Calculated properties

Experimentally, SrS (Fm-3m) has a volume of 27.27 Å³/atom (diffraction). LDA predicts that rock-salt SrS has a cell volume per atom of 26 Å3/atom.
r2SCAN gives LaRh2Si2 (I4/mmm, tetragonal) an out-of-plane (c-axis) ρλ product of 11.00 10⁻¹⁶ Ω m².
PBE+D3(BJ) predicts that orthorhombic SiS2 (-1.2% biaxial strain parallel to (100)) has a Hill shear modulus of 8.14 GPa, a VRH Young's modulus of 21.26 GPa, a strain energy Es of 1.846 meV atom⁻¹, a ⟨σ∥⟩ (tension positive) of -0.912 GPa and a VRH Poisson's ratio of 0.306.
WC gives hexagonal close-packed La (-0.75% biaxial strain parallel to (10-10)) (remark: doubtful) a Fermi velocity averaged over the Fermi surface of 2.959 10⁵ m/s.
PET-MAD-S 1.6 (machine-learned potential) gives AgAuSn (R3m, rhombohedral) a bulk modulus of 74 GPa.
PBEsol gives cubic antiperovskite Ca3NSb (-2% biaxial strain parallel to (111)) a lowest optical-branch frequency at the BZ center (negative for an imaginary mode) of 100.6 1/cm, an isotropic average of the lattice thermal conductivity tensor at 300 K of 6.823 W/(m·K), a κL perpendicular to c at 300 K of 7.003 W/(m·K), a c-axis κ_lat at 300 K of 6.461 W/(m·K) and a mean κ_lat of the monoisotopic crystal at T = 300 K of 6.956 W/(m·K).
PBEsol predicts that Pt7Cu (Fm-3m, cubic) has a resistivity ρ at 300 K of 8 μΩ·cm.
In experiments on NaHF2 (R-3m), the density is 2.14 g/cm³. PBEsol gives NaHF2 (I4/mcm, tetragonal) a volumetric mass density of 2.600 g/cc, a mean nearest-neighbour distance of 1.472 Å, an a-axis length of 5.193 Å, a cell length c of 5.873 Å and an avg. NN distance at the Na site (8 neighbors) of 2.450 Å.
HSE06@PBE predicts that NaMgAs (P4/nmm) (+2% biaxial strain in the (001) plane, other dimensions held) has a calculated Eg^dir of 1.599 eV.
PBEsol predicts that MgCdBeS3 (P3m1, trigonal) has a lowest optical-branch frequency at the BZ center (negative for an imaginary mode) of 41.24 1/cm, an ε∞ (isotropic average) of 5.181, an isotropic average of the lattice thermal conductivity tensor at 300 K of 6.068 W/(m·K), a κL perpendicular to c at 300 K of 7.344 W/(m·K), a c-axis κ_lat at 300 K of 3.515 W/(m·K) and a mean κ_lat of the monoisotopic crystal at T = 300 K of 6.227 W/(m·K).
Experiment gives Nb3Sn (Pm-3n) a volume of 18.42 Å³/atom (diffraction). PET-OMAD-S (machine-learned potential) gives A15 Nb3Sn (Pm-3n) a cell volume per atom of 18 Å3/atom.
SevenNet-0 (machine-learned potential) predicts that AuAg2In (P3m1, trigonal) has a Hill shear modulus of 9.00 GPa, a VRH Young's modulus of 25.92 GPa, an elastic stiffness c11 of 71.99 GPa, an elastic stiffness c12 of 63.66 GPa, an elastic stiffness c13 of 73.48 GPa and an elastic stiffness c33 of 128.0 GPa.
PBEsol gives NbPd3 (I4/mmm, tetragonal) (constrained to the NbNi3 lattice) a D(E) averaged from about 0.2 eV below to about 0.2 eV above EF of 0.376 states/eV per atom and a Fermi velocity averaged over the Fermi surface of 5.494 10⁵ m/s.
PET-OMat-S (machine-learned potential) gives B3 ZnO (+1.5% biaxial strain parallel to (001)) a strain energy Es of 1.892 meV atom⁻¹ and a ⟨σ∥⟩ (tension positive) of 1.601 GPa.
revPBE predicts that nickeline (NiAs) (P63/mmc) (+1% biaxial strain in the (0001) plane) (remark: doubtful) has a Fermi velocity averaged over the Fermi surface of 4.911 10⁵ m/s.
PBE gives antifluorite Na2S (Fm-3m, cubic) (-2% biaxial strain parallel to (001)) a calculated Eg^dir of 2.617 eV.